{"formula": "YMn₂GeSi", "sg": "I4mm", "xc": "DFT (LDA)", "mean atomic volume [Å³ per atom]": 15.1}
{"formula": "MgV₂O₄", "sg": "I4₁/amd", "case": "under an applied pressure of 10 GPa", "xc": "DFT-PBEsol", "mean atomic volume [Å³ per atom]": 9.8, "measured": "MgV2O4 (Fd-3m) at ambient pressure: volume 10.66 Å³/atom (diffraction)"}
{"formula": "EuCu₄Sn₂", "sg": "I4/mcm", "xc": "DFT-PBEsol", "mean atomic volume [Å³ per atom]": 17.6}
{"formula": "Ca₂Pd₂Ag", "sg": "C2/c", "xc": "DFT-PBEsol", "mean atomic volume [Å³ per atom]": 21.0}
{"formula": "TaRh₂Al", "sg": "P4/mmm", "case": "-1% uniaxial strain parallel to [110]", "xc": "BEEF-vdW", "mean atomic volume [Å³ per atom]": 14.8}
{"formula": "BaAl4O7", "sg": "C2/c", "xc": "DFT-r2SCAN", "mean atomic volume [Å³ per atom]": 13.8}
{"formula": "BeP₂", "sg": "P2₁/c", "case": "under an applied pressure of 2.5 GPa", "xc": "DFT-r2SCAN", "mean atomic volume [Å³ per atom]": 15.8}
{"formula": "SrHOCl", "sg": "P3m1", "xc": "SevenNet-l3i5 (machine-learned potential)", "mean atomic volume [Å³ per atom]": 19.3}
{"formula": "HfNbS₄", "sg": "P3̄m1", "case": "+0.8% uniaxial strain parallel to [11̄00]", "xc": "rVV10", "mean atomic volume [Å³ per atom]": 21.4}
{"formula": "C17H22B10", "sg": "P-1", "xc": "PET-OMAD-S+D3(BJ) (machine-learned potential)", "mean atomic volume [Å³ per atom]": 8.7, "measured": "volume 9.63 Å³/atom (293 K, diffraction)"}
{"formula": "GaSnBi", "sg": "I4mm", "case": "+0.5% (100) biaxial strain", "xc": "PET-OMAD-S (machine-learned potential)", "mean atomic volume [Å³ per atom]": 25.0}
{"formula": "hexagonal CdSe", "case": "+2.4% uniaxial strain parallel to [11̄00]", "xc": "DFT-PBEsol", "mean atomic volume [Å³ per atom]": 28.3, "measured": "unstrained CdSe (P63mc): volume 28.05 Å³/atom (diffraction)"}
{"formula": "YAuSnS₃", "sg": "Cmcm", "case": "+0.75% (001) biaxial strain", "xc": "PET-MAD-S 1.6+D3(BJ) (machine-learned potential)", "mean atomic volume [Å³ per atom]": 24.1}
{"formula": "NiAs-type AuSn", "xc": "DFT-HSE06", "mean atomic volume [Å³ per atom]": 23.0, "measured": "volume 22.35 Å³/atom (diffraction)"}
{"formula": "Ta₅CoRu₅Pt", "sg": "Imm2", "xc": "r²SCAN+rVV10", "mean atomic volume [Å³ per atom]": 15.1}
{"formula": "C₁₄H₈N₂Se₃", "sg": "Pca2₁", "case": "under an applied pressure of 2 GPa", "xc": "r²SCAN+D3(BJ)", "mean atomic volume [Å³ per atom]": 10.8, "measured": "C14H8N2Se3 (Pca21) at ambient pressure: volume 12.67 Å³/atom (296 K, diffraction)"}
{"formula": "AsCl5", "sg": "C2/m", "case": "at 1 GPa", "xc": "r²SCAN+D3(BJ)", "mean atomic volume [Å³ per atom]": 24.7}
{"formula": "FeNi₄Zn₃", "sg": "P4/mmm", "case": "-1% (001) biaxial strain", "xc": "SevenNet-l3i5 (machine-learned potential)", "mean atomic volume [Å³ per atom]": 11.9}
{"formula": "TiSeO", "sg": "P3₁", "xc": "PET-MAD-S 1.6 (machine-learned potential)", "mean atomic volume [Å³ per atom]": 24.3}
{"formula": "LaMnPtGe₂", "sg": "I4̄m2", "case": "-1% (001) biaxial strain", "xc": "DFT-PBEsol", "mean atomic volume [Å³ per atom]": 18.5}
{"formula": "BaSrSnO₄", "sg": "Cmcm", "xc": "DFT-PBEsol", "mean atomic volume [Å³ per atom]": 15.5}
{"formula": "Fe6Pt3PdNi2", "sg": "P4/mmm", "xc": "SevenNet-0 (machine-learned potential)", "mean atomic volume [Å³ per atom]": 12.9}
{"formula": "NbAl₂Co", "sg": "I4/mmm", "case": "collinear AFM, moments changing sign from one (110) plane to the next", "xc": "DFT-PBEsol", "mean atomic volume [Å³ per atom]": 14.4}
{"formula": "Sc5PSe4", "sg": "I4/m", "case": "+0.8% uniaxial strain along [100]", "xc": "DFT-r2SCAN", "mean atomic volume [Å³ per atom]": 20.3}